Compound; Space group; Case; experiment; Functional; Remark; Result
ordered Ba0.5Sr0.5Bi3; P4/mmm; -; -; DFT-PBE; -; density of states within about 0.4 eV of the Fermi level 0.569 states/eV per atom
Ti3NbCN3; R3m; -; -; DFT-PBEsol; -; "lattice constant a 3.018 Å; lattice constant c 29.68 Å"
zinc-blende ZnS(110); -; 9.5 Å film; bulk ZnS (sphalerite, F-43m): band gap 3.6 eV; WC; -; computed smallest direct gap 2.338 eV
A15 Nb3Ir; -; Zr substituting for Nb (Zr(Nb)), 1 in 24; -; rev-vdW-DF2; doubtful: it includes the strain energy of another functional's geometry; substitution energy -0.1 eV
rock-salt yttrium nitride(110); Fm-3m; 3.4 Å film; -; DFT-PBEsol; -; electron affinity 1.9 eV
rutile MnF2; P42/mnm; -; ordered moment 5 μB (rutile, for Mn); AM05; -; largest spin moment on one atom 4.121 μB
ordered SrHf0.25Zr0.25Ti0.5O3; I4/mmm; -; -; MACE-MPA-0 (machine-learned potential); -; formation energy -3.4 eV/atom
SnGeSi(11-20); P3m1; 8.3 Å film, hydrogen-capped; -; DFT-PBEsol; -; surface energy relative to the bulk and H2 molecules 0.253 J/m²
InAlO3; Imma; -; -; DFT-PBEsol; -; hole mass (harmonic mean over directions) 1.508 m_e
ordered W0.5Mo0.5N; P3m1; S substituting for N (S(N)) (site 1 of 8), 12.5% S; -; DFT-r2SCAN; -; density of states within about 0.4 eV of the Fermi level 0.448 states/eV per atom
ordered ZnTe0.25Se0.75; R3m; neutral Zn antisite on the Se site (Zn(Se)) (site 3 of 3), 32-atom cell, from the pure elements; -; DFT-PBEsol; doubtful; formation energy 3.8 eV
Hf2ZrCN2(10-10); P-3m1; 8.4 Å film; -; DFT-PBE; -; surface energy 2.7 J/m2
Ir3Rh(010); C2/m; 5.4 Å film; -; DFT-r2SCAN; -; work function 5.0 eV
W3MoO12; P4mm; neutral Mo-on-W antisite (site 1 of 3), 32-atom cell, from the pure elements; -; r2SCAN+rVV10; doubtful: it includes the strain energy of another functional's geometry; formation energy 0.9 eV
ordered PtSi0.25Ge0.75; Pm; Ag substituting for Pt (Ag(Pt)) (site 3 of 4), 25% Ag; -; DFT-r2SCAN; -; "lattice constant a 5.861 Å; lattice constant b 3.692 Å; lattice constant c 6.179 Å; mean distance from the doped site to its 10 nearest neighbours 2.796 Å; change in volume per atom 3.733 %"
BaCuInH6; F-43m; (110) surface, 8.1 Å film; -; DFT-PBE; -; density of states within about 0.2 eV of the Fermi level 0.190 states/eV per atom
ordered Ge0.5Si0.5O2(010); Cmmm; 9.2 Å film; -; DFT-r2SCAN; -; electron affinity 5.0 eV
alpha-iron(110); -; 13.8 Å film; -; DFT-PBE; -; "density of states within about 0.2 eV of the Fermi level 1.004 states/eV per atom; spin polarisation near the Fermi level 20.56 %; largest spin moment on one atom 2.609 μB"
ordered VTa0.5Nb0.5O4; Pmm2; -; -; DFT-r2SCAN; doubtful: it includes the strain energy of another functional's geometry; formation energy -2.7 eV/atom
LiBi8InTe14; P2/m; -; -; r2SCAN+D3(BJ); -; computed band gap 0.0 eV
hexagonal GST124(10-11); R-3m; 11.2 Å film; -; DFT-PBE; -; "mean distance to the nearest neighbour 2.882 Å; distance between the film's outermost nuclei 11.53 Å; shortest distance between two atoms 2.726 Å"
BiPO4 (bismuth phosphate); Cmcm; (100) surface, 10.5 Å film; -; MS2; -; ionization energy 7.5 eV
SiSSe; P3m1; 2D slab, 2 layers; -; r2SCAN+rVV10; -; mean electron effective mass 0.26 m_e
WSSe; P-6m2; neutral S self-interstitial (S(i)), 24-atom cell; WSSe (P3m1): optical gap 1.89 eV (film, 1 layer, 4 K, reflectance contrast and photoluminescence); PBE0; -; "computed widest gap near the Fermi level 1.784 eV; computed gap between filled and empty levels 1.784 eV"